First-principles data

Compound  Symmetry  Case  Theory  θ_D from the mean sound velocity [K]  lab value
KN3 (potassium azide)  R-3m  -  PBEsol  207.1  -
C54 titanium disilicide  Fddd  -  PBEsol  739.8  Debye temperature = 662 K (single crystal, calorimetric, T^3 term of the specific heat)
IrRhCu2  P3m1  -  r²SCAN  385.6  -
alpha-molybdenum diboride  -  under an applied pressure of 20 GPa  PBEsol  824.4  MoB2 (phase not stated) at ambient pressure: Debye temperature = 534 K (calorimetric, low-temperature heat capacity)